In3AlN2P2 (space group Cm) by DFT (r2SCAN) => V/N 19 Å³ per atom
Ti2Sn (space group P63/mmc), -1.5% biaxial strain in the (0001) plane by PET-OMat-S (machine-learned potential) => V/N 18 Å³ per atom [observed: unstrained Ti2Sn (P63/mmc): volume 17.81 Å³/atom (diffraction)]
SbAsTe3 (space group Cm) by rVV10 => V/N 33 Å³ per atom
intermetallic MnAu₂Ga (space group No. 225), +2.4% [110] uniaxial strain by r²SCAN+rVV10 => V/N 16 Å³ per atom
KGeBi (space group No. 160) by DFT (r2SCAN) => V/N 34 Å³ per atom
NbWSe2Te2 (space group P3m1) by r²SCAN+rVV10 => V/N 24 Å³ per atom
zirconium molybdenum nitride (ZrMoN) (space group No. 129), pressurized to 4 GPa by DFT (r2SCAN) => V/N 13 Å³ per atom
AsOF (space group Pna21) by r²SCAN+D3(BJ) => V/N 17 Å³ per atom
Ga7P2As4Sb (space group R3m) by DFT (r2SCAN) => V/N 23 Å³ per atom
magnesium hafnium titanium oxide (Mg₂HfTiO₆) (space group No. 146) by HISS => V/N 11 Å³ per atom
L12 TaRh₃, -1.2% [001] uniaxial strain by r²SCAN+rVV10 => V/N 14 Å³ per atom [observed: unstrained TaRh3 (Pm-3m): volume 14.38 Å³/atom (diffraction)]
Mn₃ZnS₂Te₂ (space group No. 160) by PET-OMat-S (machine-learned potential) (remark: not the ground state) => V/N 26 Å³ per atom
ordered Ir₃Si₀.₅Ge₀.₅ (space group No. 121), +0.75% [001] uniaxial strain by DFT (r2SCAN) => V/N 14 Å³ per atom
scandium bismuth oxide (Sc₂BiO₂) (space group No. 139) by OFR2 => V/N 17 Å³ per atom
strontium magnesium phosphide (SrMg₂P₂) (space group No. 164), +1.6% [0001] uniaxial strain by PET-MAD-S 1.6+D3(BJ) (machine-learned potential) => V/N 23 Å³ per atom
tantalum niobium germanide (TaNbGe) (space group No. 69) by r²SCAN+D3(BJ)+SOC => V/N 17 Å³ per atom